UCoSn (P-62m): calculated and measured properties

### Net moment
| source | value | notes |
|---|---|---|
| lab | 0.4033 μB | saturation moment per atom |
| PBEsol | 0.633 μB/atom | calculated |
| PBEsol+SOC | 0.542 μB/atom | calculated |
| LDA | 0.618 μB/atom | calculated |
| r2SCAN | 0.713 μB/atom | calculated |

### Debye temperature
| source | value | notes |
|---|---|---|
| lab | 194 K | Fe2P type |
| r2SCAN | 271 K | calculated |

### Lattice constant a
| source | value | notes |
|---|---|---|
| lab | 7.145 Å | Fe2P type, X-ray diffraction |
| PBEsol | 6.929 Å | calculated |